DFT results

In experiments on Cr1 Ge3 La1 (P63/mmc), the ordered moment is 1.22 μB (for Cr, by neutron diffraction). With LDA, we obtain for Cr1 Ge3 La1 (P6₃/mmc) a near-Fermi-level density of states (DOS, window half-width ≈ 0.2 eV) of 0.403 states/eV per atom, a spin polarization around the Fermi energy of -36.85 % and a largest local magnetic moment (spin contribution) of 1.312 μB.
With revPBE, we obtain for an isolated sheet of In2 Te3 (+1.5% biaxial strain in its plane) a near-Fermi-level density of states (DOS, window half-width ≈ 0.2 eV) of 0.357 states/eV per atom.
With r2SCAN, we obtain for Cd2 Pb1 Se1 Te2 (Imm2) (at 2 GPa) a unit cell dimension a of 4.475 Å, a unit cell dimension b of 4.684 Å, a cell length c of 20.07 Å, a mass per unit volume of 6.048 g/cm3, a nearest-neighbor distance averaged over all atoms of 2.768 Å and a d_min(Se–first shell) of 2.655 Å.
With LDA (VWN), we obtain for Co2 Cu1 Pd1 (P4mm) a near-Fermi-level density of states (DOS, window half-width ≈ 0.2 eV) of 0.931 states/eV per atom, a mean Fermi velocity ⟨vF⟩ of 3.168 10⁵ m/s, a spin polarization around the Fermi energy of -60.33 % and a largest local magnetic moment (spin contribution) of 1.755 μB.
As measured, Bi (R-3m) has a volume of 35.39 Å³/atom (diffraction). With PBEsol, we obtain for rhombohedral Bi (R-3m) a cell volume per atom of 34.4 Å³/atom.
With LDA, we obtain for α-Hf (remark: doubtful) a nearest-neighbor distance averaged over all atoms of 3.063 Å and a mean Hf-site bond distance (CN = 12) of 3.092 Å.
Calculations on V3Al2N (P4132) with r2SCAN yield a cell volume per atom of 11.9 Å³/atom.
With PBE+D3(BJ), we obtain for I4 S2 Sb4 Se1 Te1 (Pm) a conduction-band effective mass of 0.31 mₑ.
With SevenNet-0 (machine-learned potential), we obtain for hcp Ir (-1% biaxial strain in the (0001) plane) (remark: without LO-TO splitting) a highest optical phonon frequency at Γ of 100 cm⁻¹.
With r2SCAN, we obtain for Ge1 O8 Si1 Sn2 (P1) (-0.8% biaxial strain in the (010) plane) a cell volume per atom of 17.9 Å³/atom.
With PET-OMAD-S (machine-learned potential), we obtain for Ga8 N2 P5 Sb1 (R3m) a G_Hill of 36.95 GPa, an aggregate Young's modulus Y (VRH) of 96.74 GPa, an elastic stiffness c11 of 131.1 GPa, an elastic stiffness c12 of 64.01 GPa, an elastic stiffness c13 of 49.51 GPa and an elastic stiffness c33 of 174.4 GPa.
With LDA, we obtain for C3 Ge1 Sn2 (P3m1) (at 8 GPa) a near-Fermi-level density of states (DOS, window half-width ≈ 0.2 eV) of 0.249 states/eV per atom.
Calculations on Ca1 O3 Ru1 (Imma) with MACE-MPA-0 (machine-learned potential) yield a bulk modulus B of 164 GPa.
Calculations on Bi1 C2 Ta1 (P6₃mc) with PBE+D3(BJ) yield a cell volume per atom of 18.2 Å³/atom.
With HSE03, we obtain for Ge1 N2 O1 Si1 (Cm) (-1% biaxial strain in the (001) plane) a calculated E_gap of 4.99 eV.
With SevenNet-0 (machine-learned potential), we obtain for CuCo2O2S2 (Imma) (+0.5% uniaxial strain along [001]) (remark: doubtful: it relaxed to a cell whose proportions differ from the given one's by over 8%) an energy difference ΔE with respect to the unstrained lattice of 0.112 meV/atom and a σ_uniaxial (tensile > 0) of 0.604 GPa.
With PBEsol, we obtain for Cr2 K3 Na1 O8 (P3̄m1) (+1% biaxial strain in the (10-10) plane) (remark: doubtful) a conduction-band effective mass of 4.61 mₑ.
With PBE+U, we obtain for Mn3 Ni1 O16 P4 (Pm) a net magnetization of 0.54 μB per atom.
With r2SCAN, we obtain for TaNbC2 (R-3m) (+1.5% uniaxial strain along [0001]) a cell volume per atom of 11.3 Å³/atom.
Calculations on Ge1 Si7 (Pmm2) with PET-OMAD-S (machine-learned potential) yield a lowest optical phonon frequency at Γ (imaginary shown as negative) of 100.1 cm⁻¹.
With r2SCAN, we obtain for Ge3 Si3 V1 W2 (I4mm) a cell volume per atom of 14.0 Å³/atom.
With PBEsol, we obtain for Co1 Pt3 Si4 (P2₁/m) (+3% biaxial strain in the (010) plane) a unit cell dimension a of 5.551 Å, a unit cell dimension b of 3.391 Å, a cell length c of 12.15 Å, a mass per unit volume of 10.98 g/cm3, a nearest-neighbor distance averaged over all atoms of 2.377 Å and a d_min(Si–first shell) of 2.326 Å.
Calculations on LuRe2SiC (Cmcm) with PBE yield a formation enthalpy of -0.43 eV atom⁻¹.
With CHGNet 0.3.0 (machine-learned potential), we obtain for B4 Co1 Mn1 (Pmm2) a cell volume per atom of 7.8 Å³/atom.